Calculated properties

PBEsol gives orthorhombic CsGeB3O7 (Pna21) a cell volume per atom of 13.8 Å³ per atom. In the lab, CsGeB3O7 (Pna21) shows a volume of 13.69 Å³/atom (293 K, diffraction).

optB86b-vdW gives Nb2SnC MAX phase (P63/mmc) an effective isotropic shear modulus μ of 84.5 GPa, an orientation-averaged Young's modulus of 217 GPa, an orientation-averaged Poisson's ratio of 0.286, an elastic constant C11 of 263 GPa, an elastic constant C12 of 102 GPa and an elastic constant C13 of 133 GPa. As measured, it has a Young's modulus of 216 GPa.

HSE06 predicts that rock-salt MnO has a theoretical energy gap of 2.94 eV. In experiments on it, the band gap is 3.6 eV.

revPBE+D3 predicts that cubic BAs (F-43m) has a bulk modulus K of 142 GPa. Experiment gives BAs (F-43m) a bulk modulus of 148 GPa (zinc blende).